compound & space group & case & method & remark & result & experiment \\
\hline
CdZnS$_2$ & P3m1, trigonal & under biaxial strain of +2% in the (10$\bar{1}$0) plane & vdW-DF-C09 & - & m$_e$* 0.14 mₑ & - \\
Fe$_2$RhPd$_3$Ni$_2$ & Pmmm, orthorhombic & - & LDA & - & atomic volume 12.4 Å3/atom & - \\
AlB3P4 & Pmm2 & - & HSE06@PBE & - & computed bandgap 0.81 eV & - \\
Pt2SbAs & P-6m2 & -2% biaxial strain in the (0001) plane & SevenNet-0 (machine-learned potential) & - & strain energy per atom 7.722 meV atom⁻¹; half-trace of the in-plane stress tensor (compression negative) -2.921 GPa & - \\
In$_2$Ag$_3$Bi$_2$ & C2/m, monoclinic & - & GGA-PBE & doubtful & mean NN distance 2.984 angstrom; unit-cell edge length a 6.152 angstrom; unit cell dimension b 3.522 angstrom; lattice constant c 16.00 angstrom; cell angle beta (conventional cell) 97.13 deg; mean bond length between the Bi site and its 6 nearest neighbours 3.093 angstrom & - \\
Ge$_2$OF$_2$ & C2/m, monoclinic & - & r2SCAN+rVV10 & - & formation energy -1.86 eV per atom & - \\
elpasolite dipotassium sodium hexafluoroaluminate & - & +1.5% biaxial strain parallel to (111), zero out-of-plane strain & GGA-PBE & - & m$_e$* 0.54 mₑ & - \\
HfZrV$_2$Si$_4$ & Pmm2, orthorhombic & - & PET-OMat-S (machine-learned potential) & - & atomic volume 15.7 Å3/atom & - \\
Ge$_2$SeTe & Pmn2$_1$, orthorhombic & - & r2SCAN+rVV10 & - & formation energy -0.10 eV per atom & - \\
ZrSnTe$_4$ & - & atomically thin sheet & WC & - & work function φ 5.27 eV & - \\
Ta2AsP & P-6m2 & +2% uniaxial strain along [11-20] & GGA-PBEsol & - & unit-cell edge length a 3.329 angstrom; lattice constant c 6.740 angstrom; ρ$_{calc}$ 11.87 g cm⁻³; mean NN distance 2.537 angstrom; minimum first-shell distance around As 2.604 angstrom; maximum first-shell As–neighbour separation r$_{max}$ 2.613 angstrom & - \\
Ti$_3$Mo$_3$C$_4$Si$_2$ & P3m1, trigonal & +1.6% biaxial strain parallel to (0001), zero out-of-plane strain & TPSS & - & density of states within about 0.4 eV of the Fermi energy 0.502 states/eV per atom & - \\
HfTiSiGe & Pmmm, orthorhombic & - & GGA-PBEsol & without LO-TO splitting & top zone-centre optical mode 314 1/cm & - \\
manganese gallium nitride & Pm$\bar{3}$m, cubic & - & HSE06 & - & maximum spin magnetic moment on a single atom 3.322 Bohr magnetons & ordered moment 2.34 μB (cubic, for Mn, 4.2 K) \\
rhombohedral antimony & R$\bar{3}$m, rhombohedral & under biaxial strain of +3.6% in the (0001) plane & PBEsol+D3(BJ) & - & ⟨v$_F$⟩ 6.667 10⁵ m/s; strain energy per atom 21.90 meV atom⁻¹; half-trace of the in-plane stress tensor (compression negative) 3.189 GPa & - \\
GaB$_3$N$_2$P$_2$ & Imm2, orthorhombic & under biaxial strain of +1.6% in the (010) plane & PBE+D3(BJ) & - & atomic volume 14.3 Å3/atom & - \\
TiVSi$_4$ & F222, orthorhombic & under biaxial strain of +1% in the (100) plane & LDA & - & density of states within about 0.2 eV of the Fermi energy 0.350 states/eV per atom & - \\
Cu$_2$GaInO$_4$ & P$\bar{3}$m1, trigonal & - & GGA-PBEsol & - & incompressibility 145 GPa & - \\
Ti5Al2C3 & R-3m & +1% uniaxial strain along [1-100] & GGA-PBEsol & - & average strain perpendicular to the loading direction -0.180 % & - \\
Hf$_4$TiCN$_4$ & R3m, rhombohedral & - & SevenNet-l3i5 (machine-learned potential) & - & elastic tensor component C$_{44}$ 146.6 GPa; ν$_H$ 0.285; v$_L$ (polycrystal) 5.964 km s⁻¹; polycrystalline shear wave velocity 3.271 km s⁻¹; Debye temperature (elastic) 481.1 K & Hf4TiCN4 (alloy, Fm-3m): Poisson's ratio 0.25 (sound velocity) \\
W$_2$MoSi$_6$ & C2/m, monoclinic & under biaxial strain of -1% in the (010) plane & r²SCAN & without LO-TO splitting & top zone-centre optical mode 471 1/cm & - \\
TiNbCo$_4$ & R$\bar{3}$m, rhombohedral & shear strain of +0.75% between the [1$\bar{1}$00] and [0001] directions & r²SCAN & - & density of states within about 0.4 eV of the Fermi energy 1.328 states/eV per atom; strain energy per atom 0.239 meV atom⁻¹; shear stress 0.836 GPa & - \\
Ga$_2$Al$_2$SbPAs$_2$ & C2, monoclinic & - & r²SCAN & - & atomic volume 23.6 Å3/atom & - \\
HfSeTe & - & sheet, +3% biaxial strain in its plane & r²SCAN & - & computed bandgap 0.69 eV & - \\